First-principles data

crystal; symmetry; system; theory; calculated E_gap [eV]; expt.
Pt-Ag compound Pt₂Ag; P3̄m1; -; HSE06 hybrid DFT; 0.00; -
Ta-Co-Mo compound TaCoMo; Imma; SL with (m, n) = (1, 1); HISS; 0.00; -
V6PdPt; Pm-3; 1 + 1 superlattice; GAM; 0.00; -
Li-Pd-Cu compound LiPdCu₆; P4/mmm; SL with (m, n) = (1, 1); DFT-LDA; 0.00; -
Y₂Hf₄C₃N₃; P2/m; SL with (m, n) = (1, 1); r²SCAN-L; 0.00; -
La-Ag-Al-In compound LaAg₂AlIn; I4mm; SL with (m, n) = (3, 3); r2SCAN meta-GGA; 0.00; -
scheelite zirconium orthogermanate; -; -; HSE06 hybrid DFT; 5.77; -
MgZr2; R-3m; -; MS-B86bl; 0.00; -
KAu2P; I-42d; -; SCAN; 1.08; -
TiCl₂I₂; Cmmm; -; HSE06+D3; 1.51; -
ordered Ta₀.₅Nb₀.₅Pd; Pmma; SL with (m, n) = (1, 1); DFT-LDA; 0.00; -
ZrSeTe; P3̄m1; -; DFT-LDA; 0.00; -
Sr₂CeZrN₄ (strontium cerium zirconium nitride); P2/c; SL with (m, n) = (2, 2); HSE06 hybrid DFT; 1.67; -
ordered In₀.₅Ga₀.₅P; Cmmm; SL with (m, n) = (3, 3); HSE06 hybrid DFT; 1.88; In0.5Ga0.5P (alloy, F-43m): band gap = 1.9 eV (295 K)
Pt₃PdCoNiSi₃Ge₃; Pm; SL with (m, n) = (1, 1); HSE12s; 0.00; -
LaSc3As4; Cmmm; -; HSE06 hybrid DFT; 0.00; -